Calculated properties

formula; symmetry; case; theory; theoretical band gap [eV]; measured
orthorhombic Al4ZrGeS10; Amm2; -; DFT-LDA; 0.57; -
PbPtO3; Cmcm; on the lattice of BaPtO3; HSE; 1.24; -
orthorhombic NbZr2Ru4Ge2Si2; Immm; -; HISS; 0.00; -
Cs2HfClBr5; I4mm; -; HSE; 4.42; -
trigonal Hf3ZrS5Se3; P3m1; -; evGW0@r²SCAN; 0.94; -
cubic Sr2UCdO6; Fm-3m; -; SCAN+rVV10; 2.11; -
monoclinic SOCl2 (sulfurous dichloride); P2_1/c; at 4 GPa; HSE06+D3; 4.87; -
rhombohedral Hf2Al2NbN5; R-3m; -; HSE; 0.00; -
elpasolite Cs2NaYBr6; Fm-3m; +1.6% biaxial strain in the (001) plane, other dimensions held; rSCAN; 4.70; -
orthorhombic Zr3AlO; Cmcm; (001)-plane biaxial strain: +1.5%, cell clamped out of plane; HSE; 0.00; -
HfZr2PdNi3P4; Pm; -; HSE; 0.00; -
tetragonal Nb5Cu; P4/mmm; -; r²SCAN+rVV10; 0.00; -
triclinic Co6PdPt3Ni4; P1; -; HSE; 0.00; -
NbSeTe; -; two-dimensional crystal; rSCAN; 0.00; -
In3PAs2; P4/mmm; on the lattice of In3PSb2; r²SCAN; 0.00; unstrained In3PAs2 (alloy, F-43m): band gap 0.7 eV (0 K, transmission edge and photoluminescence)
triclinic CsS3; P-1; -; GGA-PBEsol; 1.56; -